Simulation summary

When BaMo2As2 (I4/mmm) is calculated with optB88-vdW (remark: without LO-TO splitting), the highest phonon wavenumber at q = 0 (without LO–TO splitting) is 279 1/cm.
When Ga$_5$AlN$_5$P (#8) is calculated with SevenNet-l3i5 (machine-learned potential) (remark: without LO-TO splitting), the highest phonon wavenumber at q = 0 (without LO–TO splitting) is 604 1/cm.
When cubic ScN (biaxial ε$_∥$ = +4.5%, (001) plane) is calculated with DFT-PBEsol (remark: without LO-TO splitting), the highest phonon wavenumber at q = 0 (without LO–TO splitting) is 380 1/cm. Measurements on ScN (Fm-3m) find a highest zone-centre phonon of 340.7 cm⁻¹ (film, spectroscopic ellipsometry).
When SnSi$_4$C$_5$ (#156) is calculated with GFN1-xTB (tight binding) (remark: without LO-TO splitting), the highest phonon wavenumber at q = 0 (without LO–TO splitting) is 864 1/cm.
We ran DFT-PBEsol on Ga$_6$PN$_5$ (#157) (biaxial ε$_∥$ = +0.5%, (0001) plane) (remark: without LO-TO splitting) and found that its highest phonon wavenumber at q = 0 (without LO–TO splitting) is 640 1/cm.
When marcasite FeTe2 (Pnnm) (+2% uniaxial strain along [010], other dimensions held) is calculated with DFT-PBE (remark: without LO-TO splitting), the highest phonon wavenumber at q = 0 (without LO–TO splitting) is 258 1/cm.
When Ge$_3$Si$_5$ (#8) is calculated with DFT-r2SCAN (remark: without LO-TO splitting), the highest phonon wavenumber at q = 0 (without LO–TO splitting) is 496 1/cm.
We ran GFN1-xTB (tight binding) on IrCo$_3$Si$_4$ (#146) (biaxial ε$_∥$ = -2%, (0001) plane) (remark: without LO-TO splitting) and found that its highest phonon wavenumber at q = 0 (without LO–TO splitting) is 415 1/cm.
When HfIr$_2$ (#227) is calculated with PET-OMat-S (machine-learned potential) (remark: without LO-TO splitting), the highest phonon wavenumber at q = 0 (without LO–TO splitting) is 256 1/cm.
When NiAs-type BaO (#194) (biaxial ε$_∥$ = +0.5%, (0001) plane) is calculated with DFT-PBE (remark: without LO-TO splitting), the highest phonon wavenumber at q = 0 (without LO–TO splitting) is 409 1/cm. Experiment gives unstrained BaO (Fm-3m) a highest zone-centre phonon of 146 cm⁻¹ (infrared TO mode).
We ran DFT-PBE on rutile SnO$_2$ (biaxial ε$_∥$ = -1%, (001) plane) (remark: without LO-TO splitting) and found that its highest phonon wavenumber at q = 0 (without LO–TO splitting) is 723 1/cm. Experimentally, unstrained SnO2 (rutile, P42/mnm) has a highest zone-centre phonon of 776 cm⁻¹ (B2g Raman).
We ran DFT-PBE on ScB$_2$AlN$_4$ (#111) (remark: without LO-TO splitting) and found that its highest phonon wavenumber at q = 0 (without LO–TO splitting) is 854 1/cm.
We ran MACE-MPA-0 (machine-learned potential) on MgGeN$_2$ (#156) ([0001] axis strained by +3%, remaining dimensions unchanged) (remark: without LO-TO splitting) and found that its highest phonon wavenumber at q = 0 (without LO–TO splitting) is 757 1/cm.
We ran DFT-r2SCAN on zinc blende AlP (remark: without LO-TO splitting) and found that its highest phonon wavenumber at q = 0 (without LO–TO splitting) is 440 1/cm. Experimentally, it has a zone-centre TO phonon of 54.6 meV (300 K).
When Sn$_3$S$_2$Se (#164) is calculated with MACE-MPA-0 (machine-learned potential) (remark: without LO-TO splitting), the highest phonon wavenumber at q = 0 (without LO–TO splitting) is 228 1/cm.
We ran MACE-MPA-0 (machine-learned potential) on ZrCo2H4 (I41/a) (remark: without LO-TO splitting) and found that its highest phonon wavenumber at q = 0 (without LO–TO splitting) is 1429 1/cm.